DFT results

[PET-OMat-S (machine-learned potential)] Ge1 Pd1 Pt1 [P1], neutral vacancy on the Pt sublattice (V_Pt) (site 2 of 3), 27 atoms per supercell, pure elements as reference: formation energy = 0.52 eV
[PBE] wurtzite CuCl (11-20) surface, thickness t = 5.7 Å: mean distance to the nearest neighbour = 2.240 Å, distance between the film's outermost nuclei = 4.383 Å, shortest distance between two atoms = 2.223 Å
[PBE] Ti5CN4 [Immm], (010) surface, 6.4 Å film: surface energy = 1.29 J/m²
[PET-OMat-S (machine-learned potential)] Sn2GeSi [R3m], (11-20) surface, 6.3 Å film, hydrogen-capped: surface energy relative to the bulk and H2 molecules = 0.104 J/m²
[LDA] willemite-II Si3N4, neutral vacancy on the N sublattice (V_N), calculated in a cell of 28 atoms: net spin moment of the cell = 0.982 μB, largest spin moment on one atom = 0.194 μB
[PBEsol] D022 TiAl3 [I4/mmm], (100) surface, 5.7 Å film: surface energy = 1.99 J/m²
[r2SCAN] Al1 Ga1 N2 [Cm], neutral vacancy on the Ga sublattice (V_Ga) (site 2 of 3), 36 atoms per supercell, pure elements as reference (remark: doubtful: it includes the strain energy of another functional's geometry): formation energy = 7.43 eV
[LDA] Ga1 Li1 [Fd-3m], neutral vacancy on the Li sublattice (V_Li), supercell size: 32 atoms, chemical potential limit: Li-rich (remark: doubtful: it includes the strain energy of another functional's geometry): formation energy = 0.03 eV
[optB88-vdW] Ge2 S5 Sc2 [P-3m1], Mg substituting for Sc (Mg_Sc), 1/8 substitution (remark: doubtful: it includes the strain energy of another functional's geometry): substitution energy = 2.61 eV
[PBE] Al2 N6 Sc3 Y1 [Pm]: volume = 11.8 Å³ per atom
[r2SCAN] Co4 La1 Ni1 [Cmmm]: magnetic moment = 1.02 μB per atom
[r2SCAN] Al1 Ga1 P2 (010) surface [Pmc2_1], thickness t = 6.7 Å: surface energy = 0.91 J/m²
[PBEsol] Mg1 Nb1 O6 Ta1 (100) surface [P4_2nm], thickness t = 4.8 Å: ionization energy = 8.07 eV
[r2SCAN] Pb3 S1 Se2 (001) surface [Immm], thickness t = 19.2 Å: electron affinity = 4.09 eV
[LDA] Ge1 O1 [P4/nmm], two-dimensional crystal, layer count 2: electron affinity = 4.00 eV
[revPBE+D3(BJ)] As1 Ga1 In1 P1 (11-20) surface [R3m], thickness t = 4.1 Å (remark: doubtful: it includes the strain energy of another functional's geometry): surface energy = 0.75 J/m²
[PBE+D3(BJ)] rhombohedral MoS2, two-dimensional crystal, layer count 3 (remark: doubtful): ionization energy = 5.18 eV; vs experimental value: MoS2 (2H monolayer, P63/mmc): ionisation energy = 6.02 eV (monolayer, UPS)
[HSE06] Al1 Ga1 In1 Sb3 (11-20) surface [P3m1], thickness t = 4.4 Å: ionization energy = 5.34 eV
[PBEsol] Ge1 Hf2 (101) surface [I4/mcm], thickness t = 4.1 Å: mean distance to the nearest neighbour = 2.765 Å, distance between the film's outermost nuclei = 2.545 Å, shortest distance between two atoms = 2.753 Å
[HSE03] Na1 O8 V3 [P2_1/m]: calculated widest gap near the Fermi level = 2.741 eV, calculated gap between filled and empty levels = 2.741 eV
[r2SCAN] K4ZnP2 [R-3m], neutral Zn vacancy, 28-atom cell, from the pure elements (remark: doubtful: it includes the strain energy of another functional's geometry): formation energy = 3.08 eV
[LDA] Al1 N1, neutral vacancy on the Al sublattice (V_Al), supercell size: 36 atoms, chemical potential limit: Al-rich (remark: doubtful: it includes the strain energy of another functional's geometry): formation energy = 10.14 eV
[PBE+D3(BJ)] Mo1 S4 W1 [P-6m2], In substituting for Mo (In_Mo), 1-in-4 doping, with -3% equibiaxial strain parallel to (0001): calculated widest gap near the Fermi level = 0.576 eV, calculated gap between filled and empty levels = 0.000 eV; vs experimental value: undoped Mo1 S4 W1 (alloy, P63/mmc): band gap = 1.4 eV (photoluminescence at ambient conditions)
[HSE06] Mg2Ag4SiGeTe8 [C2] (remark: doubtful: it includes the strain energy of another functional's geometry): energy of mixing from MgAg2GeTe4 and MgAg2SiTe4 in the I-4 structure = 0.283 meV/atom
[LDA] Li3PSeS3 [Cm]: formation energy = -0.97 eV per atom
[PBE+D3(BJ)] Hf1 S1 Te1 [P3m1], two-dimensional crystal, layer number N = 1: formation energy = -1.14 eV per atom
[r2SCAN] Au1 Ge1 Y1 (11-20) surface [P6_3mc], thickness t = 4.5 Å (remark: doubtful: it includes the strain energy of another functional's geometry): surface energy = 1.29 J/m²
[r²SCAN+D3(BJ)-ATM] As1 In2 Sb1 [P3m1], Te substituting for Sb (Te_Sb) (site 1 of 3), 1/9 substitution (remark: doubtful: it includes the strain energy of another functional's geometry): substitution energy = -0.15 eV
[LDA] Ge3 N4 O2 Si1 [P1]: bulk modulus = 90 GPa
[RPBE] Au1 Cd1 Mg2 (110) surface [Fm-3m], thickness t = 9.4 Å (remark: doubtful: it includes the strain energy of another functional's geometry): surface energy = 0.42 J/m²
[PET-MAD-S 1.6 (machine-learned potential)] Ge1 Si14 Sn1 [Amm2]: shear modulus (Hill average) = 50.73 GPa, Young's modulus (Hill average) = 126.1 GPa, highest zone-centre vibration of the computed cell = 503.7 cm⁻¹, energy of mixing from GeSi7 and SnSi7 in the Pmm2 structure = 3.927 meV/atom
[r²SCAN+SOC] Ir1 Ru2 [C2/m]: density of states within about 0.2 eV of the Fermi level = 0.846 states/eV per atom